First-principles data

Within DFT (PBE), intermetallic La$_{2}$Au (space group Pnma, #62) is found to have a net spin moment of 0.00 μB/atom. sodium manganese oxide (NaMn$_{2}$O$_{4}$) (space group P2/m, #10) was studied in r2SCAN+U (remark: the magnetic order is undecided), where its net spin moment equals 1.00 μB/atom. Within hybrid DFT (HSE06), rutile (titania) is found to have a net spin moment of 0.00 μB/atom. Within DFT (r2SCAN), Ni$_{2}$SbTe (space group P-6m2, #187) is found to have a crystallographic density D$_{x}$ of 8.60 g cm⁻³, an energy above the lowest-energy combination of other phases of 42 meV/atom, an energy of cohesion of 3.73 eV/atom and a DOS at the Fermi level of 0.59 per eV per atom. delafossite YCuO2 (space group R-3m) (gap: HSE06, wavelength: 589, thickness: 500) was studied in DFT (r2SCAN), where its theoretical Kane energy parameter of the lowest vertical band-to-band transition equals 2.48 eV. Within VASP (PBEsol with hybrid band edges), (B, C)-codoped Ge (N_B = 10^20.21 cm⁻³, N_C = 10^15 cm⁻³, T$_{growth}$ = 450 °C) is found to have a log₁₀(p/cm⁻³) of 20.20 and a supersaturation in energy terms of 1.39 eV. zinc nitride fluoride (space group Pna2$_{1}$, #33) was studied in the study of doping limits (r2SCAN, against HSE06's band edges), where its p-type pinning level E$_{pin}$ − E$_{VBM}$ equals 1.36 eV and its n-type doping limit below the CBM equals -0.04 eV. Within optB86b-vdW, TlGeCl$_{2}$F (space group P2$_{1}$/m, #11) is found to have a crystallographic density D$_{x}$ of 4.37 g cm⁻³ and an energy above the lowest-energy combination of other phases of 36 meV/atom. BiMn2O6 (space group P-31m) was studied in DFT (r2SCAN), where its average volume per atom equals 11.1 Å3/atom. Within G0W0 from r2SCAN, sodium indate (space group I4$_{1}$/amd, #141) (start: r²SCAN) is found to have a smallest direct quasiparticle gap from G0W0 on top of r2SCAN of 4.01 eV and a direct QP gap minus fundamental QP gap (G_0W_0 from r2SCAN) of 0.40 eV. Measurements on NaInO2 (rhombohedral delafossite, R-3m) find a band gap of 3.9 eV (powder, diffuse reflectance spectroscopy). Within DFT (PBE), the (111) facet of intermetallic ScGa (space group Cmcm, #63) is found to have a surface energy per unit area of 1.15 J/m². Within hybrid DFT (HSE06), Hg3SiO5 (space group P21/m) is found to have a theoretical band gap of 1.86 eV. Within HSE (25% exact exchange in Si, 33% in Ge), Ga-doped GeSi (50% Si, [Ga] = 10^19.8 cm⁻³) grown at 600 °C is found to have an acceptor ionization energy of 0.0306 eV. Pd$_{4}$Tb$_{8}$CaBa$_{3}$O$_{20}$ (space group Fdd2, #43) was studied in DFT (r2SCAN), where its crystallographic density D$_{x}$ equals 8.21 g cm⁻³ and its energy above the lowest-energy combination of other phases equals 31 meV/atom. Within DFT (r2SCAN), Hf2CO2 (space group P-3m1) is found to have a shear modulus G of 124 GPa and an E of 318 GPa. Within DFT (PBEsol), barium magnesium fluoride (Ba$_{2}$MgF$_{6}$) (space group I4/mmm, #139) is found to have a net spin moment of 0.00 μB/atom.